When ordered Si0.75Sn0.25 (P-4m2) (+1.6% biaxial strain in the (001) plane, other dimensions held) is calculated with DFT (PBE) (remark: without LO-TO splitting), the highest phonon wavenumber at q = 0 (without LO–TO splitting) is 426 1/cm.
When HfRu3Nb2N6 (P3m1) is calculated with DFT (PBE), the density of states within about 0.4 eV of the Fermi energy is 0.447 states/eV per atom.
We ran DFT (PBEsol) on tungstic oxide (P4/nmm) and found that its lowest optical phonon frequency at Γ (imaginary shown as negative) is -157.9 1/cm.
When PdNi (R-3m) is calculated with WC, the computed VBM–CBM gap is 0.0 eV.
When LaAgZn (P-6m2) is calculated with DFT (PBE), the average volume per atom is 24 A^3/atom.
When 1T-HfSe2 (P-3m1) is calculated with optB88-vdW, the average volume per atom is 25 A^3/atom.
When nickel monosulfide (P6_3/mmc) (on the lattice of NiSe) is calculated with rSCAN, the computed VBM–CBM gap is 0.0 eV. Experiment gives unstrained NiS (hexagonal NiAs-type, low-temperature phase, P63/mmc) a band gap of 0.15 eV (single crystal, optical reflectivity).
When spinel Ti2MgO4 (-2.4% biaxial strain in the (001) plane) is calculated with DFT (PBE), the average volume per atom is 11 A^3/atom.
When CuMgO2 (P-6m2) is calculated with revPBE, the density of states within about 0.2 eV of the Fermi energy is 0.442 states/eV per atom and the ⟨vF⟩ is 2.952 10⁵ m/s.
We ran DFT (PBE) on ordered K0.5Li0.5Te (P6_3/mmc) (at 0.5 GPa) and found that its a-axis lattice constant is 4.900 Å, its c-axis lattice parameter is 13.36 Å, its density ρ is 3.600 g/cm3, its average nearest-neighbor distance is 3.031 Å, its shortest Li nearest-neighbour distance is 3.150 Å and its maximum distance from Li to its first-shell neighbors is 3.150 Å.
When NiCoFe2 (P2/m) is calculated with SCAN, the density of states within about 0.2 eV of the Fermi energy is 0.679 states/eV per atom, the ⟨vF⟩ is 3.888 10⁵ m/s, the spin polarization around the Fermi energy is -60.61 % and the largest atomic spin magnetic moment is 2.769 μ_B.
We ran DFT (PBEsol) on La5Pb3Cl (P63/mcm) and found that its lowest optical phonon frequency at Γ (imaginary shown as negative) is 33.41 1/cm.
We ran DFT (PBE) on magnesium telluride (P6_422) (remark: without LO-TO splitting) and found that its highest phonon wavenumber at q = 0 (without LO–TO splitting) is 286 1/cm.
We ran DFT (PBE) on ordered Sn0.0625Si0.4375Ge0.5 (Cm) (-1.2% biaxial strain in the (100) plane) and found that its a-axis lattice constant is 13.35 Å, its cell length b is 3.961 Å, its c-axis lattice parameter is 13.74 Å, its density ρ is 4.160 g/cm3, its average nearest-neighbor distance is 2.417 Å and its shortest Ge nearest-neighbour distance is 2.375 Å.
When WC-type vanadium mononitride is calculated with MACE-MPA-0 (machine-learned potential), the average volume per atom is 9 A^3/atom. As measured, VN (Fm-3m) has a volume of 8.79 Å³/atom (diffraction).
When TiTaO4 (I41md) is calculated with DFT (PBEsol), the computed VBM–CBM gap is 0.0 eV.
When Ni9CoFe2 (Cmmm) is calculated with MACE-MPA-0 (machine-learned potential) (remark: without LO-TO splitting), the highest phonon wavenumber at q = 0 (without LO–TO splitting) is 265 1/cm.
We ran DFT (PBE) on dicalcium nitride hydride (P-3m1) and found that its elastic constant C33 is 103.6 GPa and its elastic constant C44 is 7.63 GPa.
We ran MACE-MPA-0 (machine-learned potential) on ScSb5O12 (R-3m) and found that its isotropic shear modulus μ (Hill approximation) is 33.12 GPa, its isotropic Young's modulus in the Voigt–Reuss–Hill (VRH) scheme is 89.74 GPa, its elastic constant C11 is 178.2 GPa, its elastic constant C12 is 62.29 GPa, its elastic constant C13 is 63.62 GPa and its elastic constant C33 is 190.6 GPa.
We ran DFT (PBE) on Na2H2OS (Pm) and found that its Na-site bond distance averaged over the first neighbor shell is 2.336 Å.
We ran vdW-DF-C09 on Cs2SiCl2F4 (I4/mmm) (-1% biaxial strain in the (110) plane) and found that its computed VBM–CBM gap is 5.4 eV.
When ordered Mg2Sn0.5Si0.5O4 (F-43m) (-0.8% biaxial strain in the (001) plane) is calculated with DFT (PBEsol) (remark: doubtful), the hole effective mass mh* harmonically averaged over directions is 3.284 m₀.
When L12 Cu3Au (-0.8% biaxial strain in the (001) plane) is calculated with DFT (PBEsol), the average volume per atom is 13 A^3/atom. In experiments on unstrained Cu3Au (Pm-3m), the volume is 13.08 Å³/atom (diffraction).
We ran DFT (PBEsol) on aluminium nitride and found that its lowest optical phonon frequency at Γ (imaginary shown as negative) is 235.0 1/cm.